Simulation summary

1. MnRhBi3 in Cmmm: r²SCAN+rVV10 shear elastic modulus 13 GPa, Young's modulus 35 GPa
2. Ag<sub>2</sub>CdO<sub>4</sub> in #88, gap: HSE06, wavelength: 589, thickness: 500: r²SCAN with independent particles and HSE06's gap, at 589 nm sub-direct-gap refractive index n(589 nm) 3.22, optical birefringence at λ = 589 nm (provided ħω is below the direct bandgap) 0.395
3. Ti<sub>5</sub>NbC<sub>5</sub> in #12: DFT-r2SCAN enthalpy of formation -0.91 eV atom⁻¹
4. beryllium oxide (BeO) in #180: DFT-r2SCAN volume 6.5 A^3/atom; vs observed: BeO (P63mc): volume 6.90 Å³/atom (diffraction)